## Sn₄Se₃Te (space group Cmmm), -2.4% equibiaxial strain in (010)
mBEEF results
mean atomic volume: 27.1 A^3/atom

## Cd₅S₂SeTe₂ (space group I4mm), P = 2 GPa
PBEsol results
mean atomic volume: 22.7 A^3/atom

## Hf₅Se₄ (space group I4/m)
vdW-DF2 results
mean atomic volume: 22.9 A^3/atom

## foordite (tin niobate), under uniaxial strain of -1.2% in the [100] direction
PBEsol results
mean atomic volume: 12.8 A^3/atom
expt.: unstrained SnNb2O6 (C2/c): volume = 12.87 Å³/atom (diffraction)

## LiBi₂NbO₆ (space group R3), ordering with R3 symmetry, 67% of pairs unlike
PBEsol results
remark: doubtful: a label or description may not fit the structure that was computed
mean atomic volume: 13.6 A^3/atom

## Ni₃Au₂Zn₃ (space group P-4m2), under uniaxial strain of -1.5% in the [001] direction
r2SCAN results
mean atomic volume: 13.2 A^3/atom

## SnPtS₄ (space group Imma)
SCAN results
mean atomic volume: 22.0 A^3/atom

## Au₄InSn₂Sb (space group I4/mmm)
PET-OMat-S (machine-learned potential) results
mean atomic volume: 23.9 A^3/atom

## θ-TaN (space group P-6m2), -2.4% biaxial strain in the (10-10) plane
PBEsol results
mean atomic volume: 10.3 A^3/atom
expt.: unstrained TaN (P-6m2): volume = 10.78 Å³/atom (diffraction)

## Cs₂Lu₂Bi₂S (space group I4/mmm), under uniaxial strain of +2.4% in the [100] direction
PBEsol results
mean atomic volume: 37.0 A^3/atom

## Ni₃In₂Se₂ (space group R-3m), under uniaxial strain of +1% in the [1-100] direction
PET-OMAD-S (machine-learned potential) results
mean atomic volume: 16.6 A^3/atom

## In₅AlP₅Sb (space group P3m1), under uniaxial strain of +1% in the [1-100] direction
r2SCAN results
mean atomic volume: 26.4 A^3/atom